Computed values

Crystal, Space group, Method, Modulus of rigidity [GPa], Young's modulus E [GPa], lab value
Ba₈In₈O₁₉, "Cm, #8", r2SCAN+rVV10, 42, 111, -
MoRuBe, "Ima2, #46", r2SCAN+rVV10, 145, 368, -
Ta₄N₅, "I4/m, #87", PBEsol, 186, 466, -
In₃S₂, "R3̄m, #166", r2SCAN+rVV10, 21, 54, -
Ba3La4O9, R3, r2SCAN, 31, 84, -
CuInSeS, "I2₁2₁2₁, #24", r2SCAN, 25, 67, -
Li₂Zn₃F₈, "P4₃32, #212", r2SCAN, 22, 57, -
Ba₄HfO₆, "R3̄c, #167", r2SCAN, 40, 102, -
V₄FeGa, "C2/m, #12", r2SCAN, 88, 222, -
Al2AsP, P-4m2, r2SCAN+rVV10, 48, 121, -
SnGeO₄, "I4̄, #82", r2SCAN+rVV10, 8, 22, -
MgO, Fm-3m, r2SCAN, 135, 319, "shear modulus = 130 GPa (rock salt, 293 K), Young's modulus = 310 GPa (NaCl type, polycrystal)"
Ca₃IrSi₃, "Imm2, #44", r2SCAN, 35, 88, -
Li4Fe(P3O9)2·4H2O, P-1, r2SCAN+U, 19, 48, -
Ba2InTaO6, Fm-3m, r2SCAN, 89, 226, -
Ti₂SiAsTe₂, "P4̄m2, #115", r2SCAN+rVV10, 35, 87, -
Nb2WMo, Fm-3m, r2SCAN, 78, 210, -
Mg₂Nb₂O₇, "C2/m, #12", r2SCAN, 28, 77, -
GdMoO₄F, "P2₁/c, #14", r2SCAN+U, 37, 96, -
CaGeTe2, R-3m, r2SCAN, 30, 74, -
K2NaTiOF5, I4, r2SCAN, 27, 69, -
Ca₂AuIn₈, "P4/mmm, #123", r2SCAN, 20, 52, -
Y₄GeSe₃, "I4/mmm, #139", r2SCAN, 50, 125, -
strontium scandate, "Fd3̄m, #227", r2SCAN, 40, 110, -
Li₃YBi₂, "P3̄m1, #164", r2SCAN+rVV10, 33, 78, -
BaNi₅Sb₃, "Cmcm, #63", r2SCAN, 36, 98, -
Cu2SiSe2S, Cmc21, r2SCAN, 34, 89, -
monoclinic lutetium sesquioxide, -, r2SCAN, 77, 202, "Lu2O3 (Ia-3): Young's modulus = 204 GPa (powder, sonic resonance); Lu2O3 (Mn2O3 type, Ia-3): shear modulus = 69.31 GPa (polycrystal, 293 K, 96% dense, resonance)"
Ca₂AlCrO₅, "Ima2, #46", r2SCAN, 83, 210, -
Sr₂La₂Cu₃FeO₁₀, "Pbam, #55", r2SCAN+U, 65, 170, -
BiCu3Mg2O6, R-3c, r2SCAN, 44, 117, -
Zn₂TeS, "I4̄2d, #122", r2SCAN+rVV10, 30, 78, -